According to PET-OMat-S (machine-learned potential), InGaAlN3 [P3m1] has an energy of formation of -0.56 eV/atom.
According to PET-MAD-S 1.6 (machine-learned potential), SrIrCd4 [Pmma] (+3% (001) biaxial strain) has an energy relative to the unstrained cell of 8.724 meV/atom and a mean in-plane stress, positive in tension of 1.867 GPa.
At the PBEsol level, defect chalcopyrite ZnGa2Se4 [I-4] shows a mean electron mass of 0.13 m_e.
According to PBE+D4, InGaSe2 [P-6m2] has a volume of 26.8 Å³/atom.
According to r2SCAN, PtFe [R-3m] (-3% (0001) biaxial strain) (remark: not the ground state; doubtful: it includes the strain energy of another functional's geometry) has an energy relative to the unstrained cell of 85.86 meV/atom.
According to PBEsol, Ba4Ti3O10 [Cmce] has a theoretical smallest direct gap of 2.067 eV.
According to PBE, Pb2TiSnO6 [P4/mmm] has a theoretical smallest direct gap of 2.227 eV.
At the SevenNet-l3i5 (machine-learned potential) level, Hf3ZrO8 [C2/c] shows a volume of 11.4 Å³/atom.
According to PBE+D3(BJ), ZrMo2ReS8 [P3m1] (-1.2% (0001) biaxial strain) has a lattice constant a of 3.223 Å, a lattice constant c of 23.83 Å, a density of 5.623 g/cm³, a mean distance to the nearest neighbour of 2.428 Å, a shortest distance from Mo to its first shell of neighbours of 2.415 Å and a longest distance from Mo to its first shell of neighbours of 2.418 Å.
At the PBE level, Sr2NbTiO6 [P4/mmm] shows a density of states within about 0.2 eV of the Fermi level of 0.192 states/eV per atom.
According to RPBE, WMoCo6 [P-6m2] has a density of states within about 0.2 eV of the Fermi level of 0.750 states/eV per atom, a spin polarisation near the Fermi level of -5.81 % and a largest spin moment on one atom of 0.309 μB.
According to PBE, NiAl2 [Immm] has a lattice constant a of 3.159 Å, a lattice constant b of 3.210 Å, a lattice constant c of 7.997 Å, a density of 4.614 g/cm³ and a mean distance to the nearest neighbour of 2.550 Å.
According to PBEsol, HfSiC2 [Cm] (remark: doubtful: the gap is so narrow that the bands may be inverted) has a hole mass (harmonic mean over directions) of 1.782 m_e.
According to optB88-vdW, NbWS4 [P-6m2] has a volume of 19.2 Å³/atom.
At the LDA level, FeNbSe4 [Cm] (-1% (100) biaxial strain) (remark: doubtful: it includes the strain energy of another functional's geometry) shows an energy relative to the unstrained cell of 0.866 meV/atom.
According to r2SCAN, CdLiBi [P4/nmm] has a lowest optical phonon at the zone centre (negative if imaginary) of 33.58 cm⁻¹.
According to GW (G₀W₀@PBE), PbSiC2 [P3m1] has a theoretical smallest direct gap of 0.710 eV.
According to rigid-ion Morse (force field), h-BN-type MgO (+1.5% uniaxial deformation along [0001]) has an energy relative to the unstrained cell of 1.481 meV/atom and a uniaxial stress, positive in tension of 2.733 GPa.
At the PBEsol level, sigma-Ta2Al [P4_2/mnm] (at a pressure of 10 GPa) shows a volume of 15.9 Å³/atom.
At the LDA level, HfTiO4 [Cmmm] shows a volume of 11.1 Å³/atom.
According to PBEsol, matlockite-type BaFI [P4/nmm] (-1.5% uniaxial deformation along [110]) (remark: doubtful: it relaxed to a cell whose proportions differ from the given one's by over 8%) has a volume of 27.7 Å³/atom. As measured, unstrained BaFI (P4/nmm) has a volume of 28.74 Å³/atom (diffraction).
According to HSE06, GaAlSbBi [P3m1] (ε_biax = +1.5% in the (0001) plane, all other strains zero) has a theoretical band gap of 0.00 eV.
At the PBE level, TaWC [C2/m] (-1.2% biaxial strain in the (001) plane) shows a density of states within about 0.2 eV of the Fermi level of 0.360 states/eV per atom, an energy relative to the unstrained cell of 8.004 meV/atom and a mean in-plane stress, positive in tension of -7.820 GPa.
According to r2SCAN, In6PAs5 [Cm] (remark: doubtful: the gap is so narrow that the bands may be inverted) has a hole mass (harmonic mean over directions) of 0.046 m_e.